Computed values

Within PBEsol, Cu3Au-type PtNi3 (biaxial ε∥ = +0.5%, (001) plane) is found to have a V/N of 11.7 Å³ per atom.
cubic Co3Si (#225) was studied in HSE06 (remark: without LO-TO splitting), where its highest Γ-point phonon frequency equals 316 1/cm.
tetragonal Zr4In (#87) was studied in r2SCAN+SOC, where its density of states N(E) averaged over approximately EF ± 0.4 eV equals 1.070 states/eV per atom.
Within PET-OMat-S (machine-learned potential), tetragonal IrRu (#141) is found to have a V/N of 14.1 Å³ per atom.
rhombohedral Y2Cu3Si (#166) was studied in PET-OMat-S (machine-learned potential), where its elastic tensor component C44 equals 36.06 GPa, its Poisson's ratio (Voigt–Reuss–Hill average) equals 0.306, its polycrystalline P-wave velocity equals 4.715 km/s, its transverse sound velocity vt of the polycrystalline aggregate equals 2.493 km/s and its Debye temperature (elastic) equals 322.7 K.
Within optB88-vdW, monoclinic HfMoSn2S8 (#12) (biaxial ε∥ = +1.5%, (010) plane) is found to have a theoretical VBM–CBM gap of 0.00 eV.
Within MS-PBEl, rock-salt TiC (Fm-3m) is found to have a density of states N(E) averaged over approximately EF ± 0.4 eV of 0.142 states/eV per atom.
Within GFN1-xTB (tight binding), tetragonal ordered In0.25Ga0.75N (#115) (+1.5% uniaxial deformation along [100]) is found to have a V/N of 13.9 Å³ per atom.
monoclinic CsRbK2Cd4As4 (#12) (+2.4% uniaxial deformation along [001], cell otherwise fixed) was studied in r2SCAN, where its mean nearest-neighbour distance equals 3.011 Å, its minimum first-shell coordination distance d_min of Rb equals 3.807 Å and its longest Rb–neighbour distance in the first coordination sphere equals 3.934 Å.
orthorhombic B5N3PAs (#44) was studied in r2SCAN, where its ΔEf equals -0.37 eV per atom.
Within WC, VNi2Zn (P4/mmm) is found to have a V/N of 11.5 Å³ per atom.
Within WC, hexagonal SrPt2Hg3 (#191) (lattice parameters set to SrPt2Zn3 values) is found to have a theoretical VBM–CBM gap of 0.00 eV.
rhombohedral MgSiS3 (#148) was studied in r2SCAN+D3(BJ), where its electron band mass equals 0.51 m_0.
Within TM, cubic Ta2CrFe (#225) is found to have a V/N of 14.2 Å³ per atom.
Rb4CdP2 (R-3m) was studied in SevenNet-0 (machine-learned potential), where its incompressibility equals 13 GPa.
orthorhombic Rb2PtSe2 (#71) (biaxial ε∥ = +3.6%, (100) plane) was studied in r2SCAN, where its longest Pt–neighbour distance in the first coordination sphere equals 2.498 Å and its perpendicular strain ε⊥ along the (100) normal equals -1.032 %.
Within mTASK, BaAu2O2 (I41/amd) is found to have a harmonic mean of the directional hole effective masses of 0.511 m_0.
Experiment gives Ba3V2O8 (R-3m) an optical gap of 3.57 eV (powder, diffuse reflectance edge). Within DD-r2SCANH+SOC, Ba3V2O8 (R-3m) is found to have a theoretical VBM–CBM gap of 6.65 eV.
CdAlSbSe (R3m) was studied in HSE06 (remark: without LO-TO splitting), where its highest Γ-point phonon frequency equals 343 1/cm.
tetragonal Ni5Li (#123) was studied in PET-OMat-S (machine-learned potential) (remark: without LO-TO splitting), where its highest Γ-point phonon frequency equals 406 1/cm.
Within vdW-DF2, cubic TiAgCuSn (#216) is found to have a lowest optical-branch frequency at the BZ center (negative for an imaginary mode) of 94.05 1/cm.
trigonal SrCaAu2Ga2 (#164) was studied in HSE06, where its V/N equals 23.4 Å³ per atom.
Within vdW-DF2, KNaSbH (P3m1) is found to have an incompressibility of 13 GPa.
tetragonal Ti4LiAg (#123) was studied in MACE-MPA-0 (machine-learned potential), where its ΔEf equals 0.04 eV per atom.
Within PBEsol, rhombohedral Cd2Zn3Se4Te (#160) is found to have a lowest optical-branch frequency at the BZ center (negative for an imaginary mode) of 21.49 1/cm.
Within PBEsol, orthorhombic YCoIn2 (#63) is found to have a density of states N(E) averaged over approximately EF ± 0.2 eV of 0.775 states/eV per atom.
orthorhombic Al2B3As3Sb2 (#44) (P = 16 GPa) was studied in HSE06, where its V/N equals 16.5 Å³ per atom.
Within GFN1-xTB (tight binding), W3MoSe8 (P-6m2) (+1.2% biaxial strain in the (0001) plane) (remark: doubtful: it relaxed to a cell whose proportions differ from the given one's by over 8%) is found to have an energy difference ΔE with respect to the unstrained lattice of 3.173 meV per atom and a half-trace of the in-plane stress tensor (compression negative) of 2.184 GPa.
Within vdW-DF, hexagonal Ti2PtPdIn2 (#187) is found to have a density of states N(E) averaged over approximately EF ± 0.2 eV of 0.838 states/eV per atom.
Within r2SCAN, rhombohedral Al5N2P3 (#160) (-0.8% uniaxial deformation along [11-20]) is found to have a cell parameter along the c axis of 44.35 Å, a density of 2.643 g/cm3, a mean nearest-neighbour distance of 2.084 Å, a minimum first-shell coordination distance d_min of N of 1.893 Å, a longest N–neighbour distance in the first coordination sphere of 2.129 Å and a ⟨ε⊥⟩ of 0.198 %.
monoclinic CaTlSbBr2Cl4 (#5) was studied in PBEsol, where its incompressibility equals 16 GPa.
orthorhombic K2VCl3F (#71) was studied in r2SCAN+D3(BJ)-ATM (remark: not the ground state), where its harmonic mean of the directional hole effective masses equals 2.311 m_0 and its maximum atom-resolved spin moment equals 2.365 Bohr magnetons.